1T-niobium diselenide; rev-vdW-DF2; cell volume per atom: 21.9 A^3/atom [observed: NbSe2 (P-6m2): volume 21.56 Å³/atom (diffraction)]
Y2NP in R-3m, +1.6% uniaxial strain along [1-100]; PET-OMAD-S (machine-learned potential); energy difference ΔE with respect to the unstrained lattice: 2.080 meV atom⁻¹; σ (uniaxial, tension positive): 2.386 GPa
Mn₅Sn₂Ti in Amm2, -1.5% isotropic strain within the (100) plane; PET-OMat-S (machine-learned potential); cell volume per atom: 14.2 A^3/atom
InSbSeTe2, sheet; optB88-vdW (remark: doubtful); EA: 5.02 eV